{"compound": "GaAlN2", "space_group": "R3m, rhombohedral", "method": "GGA-PBE", "shear modulus (Hill average) [GPa]": 110.8, "Young's modulus (Hill average) [GPa]": 276.5, "elastic constant C11 [GPa]": 366.2, "elastic constant C12 [GPa]": 108.0, "elastic constant C13 [GPa]": 74.68}
{"compound": "RbLiTa2O6", "space_group": "Fm-3m", "system": "at 2.5 GPa", "method": "PET-OMat-S (machine-learned potential)", "shear modulus (Hill average) [GPa]": 119.3, "Young's modulus (Hill average) [GPa]": 298.6, "elastic constant C11 [GPa]": 437.9, "elastic constant C12 [GPa]": 80.89, "elastic constant C44 [GPa]": 90.67, "Poisson's ratio (Hill average)": 0.251}
{"compound": "3R graphite (carbon)", "system": "started as C2/m", "measured": "C (diamond, Fd-3m): shear modulus 535 GPa, Young's modulus 1000 GPa (298 K), Poisson's ratio 0.07 (298 K)", "method": "optB88-vdW", "shear modulus (Hill average) [GPa]": 112.4, "Young's modulus (Hill average) [GPa]": 271.9, "energy relative to the diamond structure [meV/atom]": 29.36, "Poisson's ratio (Hill average)": 0.210}
{"compound": "anti-K2NiF4-type Ca4Bi2O", "method": "PET-OMAD-S (machine-learned potential)", "shear modulus (Hill average) [GPa]": 30.34, "Young's modulus (Hill average) [GPa]": 74.80, "elastic constant C11 [GPa]": 91.18, "elastic constant C12 [GPa]": 31.35, "elastic constant C13 [GPa]": 22.71, "elastic constant C33 [GPa]": 84.78}
{"compound": "wurtzite mercury selenide", "space_group": "P6_3mc, hexagonal", "measured": "HgSe (F-43m): shear modulus 14.8 GPa (isotropic average of measured elastic constants)", "method": "GGA-PBEsol", "remark": "doubtful", "shear modulus (Hill average) [GPa]": 12.93, "Young's modulus (Hill average) [GPa]": 35.77, "elastic constant C11 [GPa]": 69.22, "elastic constant C12 [GPa]": 46.81, "elastic constant C13 [GPa]": 36.52, "elastic constant C33 [GPa]": 81.23}
{"compound": "CaMg2Bi2", "space_group": "P-3m1, trigonal", "method": "r2SCAN meta-GGA", "shear modulus (Hill average) [GPa]": 26.23, "Young's modulus (Hill average) [GPa]": 64.29, "elastic constant C11 [GPa]": 76.95, "elastic constant C12 [GPa]": 25.83, "elastic constant C13 [GPa]": 19.69}
{"compound": "Ta2Ag", "space_group": "I4/mcm, tetragonal", "method": "EAM (force field)", "shear modulus (Hill average) [GPa]": 56.35, "Young's modulus (Hill average) [GPa]": 155.1, "elastic constant C11 [GPa]": 279.6, "elastic constant C12 [GPa]": 220.2, "elastic constant C13 [GPa]": 160.2, "elastic constant C33 [GPa]": 260.6}
{"compound": "L12 Pd3Sn", "method": "GGA-PBE", "remark": "doubtful: differences from other cells or methods may come from unequal k-meshes, smearings or other settings", "shear modulus (Hill average) [GPa]": 50.50, "Young's modulus (Hill average) [GPa]": 135.8, "elastic constant C11 [GPa]": 193.3, "elastic constant C12 [GPa]": 120.9, "elastic constant C44 [GPa]": 63.17, "Poisson's ratio (Hill average)": 0.344}
{"compound": "Ti3CoSi4", "space_group": "Pm, monoclinic", "method": "PET-OMat-S (machine-learned potential)", "shear modulus (Hill average) [GPa]": 70.88, "Young's modulus (Hill average) [GPa]": 183.5, "Poisson's ratio (Hill average)": 0.295, "longitudinal speed of sound in a polycrystal [km/s]": 7.239, "transverse speed of sound in a polycrystal [km/s]": 3.906, "elastic Debye temperature [K]": 537.7}
{"compound": "tin", "space_group": "Fd-3m, cubic", "system": "at 8 GPa", "measured": "Sn (diamond, Fd-3m) at ambient pressure: C12 29 GPa; Sn (gray tin, Fd-3m) at ambient pressure: C44 36.2 GPa (300 K); Sn (α (diamond cubic), Fd-3m) at ambient pressure: C11 69.1 GPa; Sn (β, I41/amd) at ambient pressure: shear modulus 18.4 GPa (293 K), Young's modulus 49.9 GPa (293 K)", "method": "PET-MAD-S 1.6 (machine-learned potential)", "shear modulus (Hill average) [GPa]": 11.66, "Young's modulus (Hill average) [GPa]": 33.29, "elastic constant C11 [GPa]": 84.94, "elastic constant C12 [GPa]": 73.07, "elastic constant C44 [GPa]": 18.27}
{"compound": "SrAlS2F", "space_group": "P4/mmm, tetragonal", "method": "DFT-LDA", "shear modulus (Hill average) [GPa]": 61.76, "Young's modulus (Hill average) [GPa]": 151.4, "elastic constant C11 [GPa]": 170.9, "elastic constant C12 [GPa]": 66.08, "elastic constant C13 [GPa]": 43.50, "elastic constant C33 [GPa]": 181.2}
{"compound": "rhombohedral antimony triselenide", "method": "DFT-LDA", "shear modulus (Hill average) [GPa]": 30.95, "Young's modulus (Hill average) [GPa]": 77.75, "elastic constant C11 [GPa]": 105.6, "elastic constant C12 [GPa]": 30.01, "elastic constant C13 [GPa]": 36.82, "elastic constant C33 [GPa]": 67.75}
{"compound": "Ti4S7Se", "space_group": "R3m, rhombohedral", "method": "PET-OMAD-S (machine-learned potential)", "shear modulus (Hill average) [GPa]": 28.10, "Young's modulus (Hill average) [GPa]": 70.71, "elastic constant C11 [GPa]": 85.71, "elastic constant C12 [GPa]": 30.68, "elastic constant C13 [GPa]": 26.31, "elastic constant C33 [GPa]": 100.7}
{"compound": "PdAuSn8", "space_group": "C222, orthorhombic", "method": "SevenNet-0 (machine-learned potential)", "shear modulus (Hill average) [GPa]": 7.83, "Young's modulus (Hill average) [GPa]": 22.30, "Poisson's ratio (Hill average)": 0.425, "longitudinal speed of sound in a polycrystal [km/s]": 2.713, "transverse speed of sound in a polycrystal [km/s]": 0.982, "elastic Debye temperature [K]": 112.6}
{"compound": "WMoAl10", "space_group": "P312, trigonal", "method": "EAM (force field)", "shear modulus (Hill average) [GPa]": 20.85, "Young's modulus (Hill average) [GPa]": 56.84, "elastic constant C11 [GPa]": 107.4, "elastic constant C12 [GPa]": 60.88, "elastic constant C13 [GPa]": 45.22, "elastic constant C33 [GPa]": 106.9}
{"compound": "L12 Ni3Fe", "space_group": "Pm-3m, cubic", "measured": "C11 246 GPa (298 K), C12 148 GPa (298 K), C44 123 GPa (rectangular parallelepiped resonance)", "method": "MACE-MPA-0 (machine-learned potential)", "shear modulus (Hill average) [GPa]": 103.2, "Young's modulus (Hill average) [GPa]": 266.5, "elastic constant C11 [GPa]": 307.8, "elastic constant C12 [GPa]": 164.3, "elastic constant C44 [GPa]": 131.7, "Poisson's ratio (Hill average)": 0.291}
{"compound": "BiTaCl8", "space_group": "P2, monoclinic", "method": "PET-OMat-S+D3(BJ) (machine-learned potential)", "shear modulus (Hill average) [GPa]": 4.40, "Young's modulus (Hill average) [GPa]": 11.44, "Poisson's ratio (Hill average)": 0.300}
{"compound": "TaRuN", "space_group": "P4/nmm, tetragonal", "method": "PET-OMat-S (machine-learned potential)", "shear modulus (Hill average) [GPa]": 161.3, "Young's modulus (Hill average) [GPa]": 407.0, "elastic constant C11 [GPa]": 493.2, "elastic constant C12 [GPa]": 244.8, "elastic constant C13 [GPa]": 158.9, "elastic constant C33 [GPa]": 465.8}
{"compound": "Nb5C2N3", "space_group": "R-3m, rhombohedral", "method": "SevenNet-l3i5 (machine-learned potential)", "shear modulus (Hill average) [GPa]": 108.7, "Young's modulus (Hill average) [GPa]": 287.9, "elastic constant C11 [GPa]": 408.9, "elastic constant C12 [GPa]": 189.7, "elastic constant C13 [GPa]": 215.1, "elastic constant C33 [GPa]": 393.4}
{"compound": "MnSe", "space_group": "Fm-3m", "system": "at 3 GPa", "method": "SevenNet-0 (machine-learned potential)", "shear modulus (Hill average) [GPa]": 41.68, "Young's modulus (Hill average) [GPa]": 105.6, "elastic constant C11 [GPa]": 136.1, "elastic constant C12 [GPa]": 45.24, "elastic constant C44 [GPa]": 39.35, "Poisson's ratio (Hill average)": 0.267}
{"compound": "Sb4P3Cl3", "space_group": "Cm, monoclinic", "method": "MACE-MPA-0 (machine-learned potential)", "shear modulus (Hill average) [GPa]": 4.12, "Young's modulus (Hill average) [GPa]": 10.75}
{"compound": "zinc-blende SiGe", "space_group": "F-43m, cubic", "method": "MACE-MPA-0 (machine-learned potential)", "shear modulus (Hill average) [GPa]": 42.90, "Young's modulus (Hill average) [GPa]": 108.1, "energy relative to the Pmm2 structure [meV/atom]": 9.94}
{"compound": "TlBr", "space_group": "Fm-3m", "system": "on the lattice of TlI", "measured": "unstrained TlBr (Pm-3m): shear modulus 8.9 GPa, Young's modulus 23 GPa, Poisson's ratio 0.33", "method": "PET-OMat-S (machine-learned potential)", "shear modulus (Hill average) [GPa]": 4.11, "Young's modulus (Hill average) [GPa]": 9.80, "elastic constant C11 [GPa]": 10.29, "elastic constant C12 [GPa]": 2.80, "elastic constant C44 [GPa]": 4.38, "Poisson's ratio (Hill average)": 0.192}
{"compound": "NaAsSSe", "space_group": "R3m, rhombohedral", "method": "PET-OMAD-S+D3(BJ) (machine-learned potential)", "shear modulus (Hill average) [GPa]": 34.28, "Young's modulus (Hill average) [GPa]": 84.02, "elastic constant C11 [GPa]": 108.3, "elastic constant C12 [GPa]": 27.38, "elastic constant C13 [GPa]": 26.14, "elastic constant C33 [GPa]": 86.04}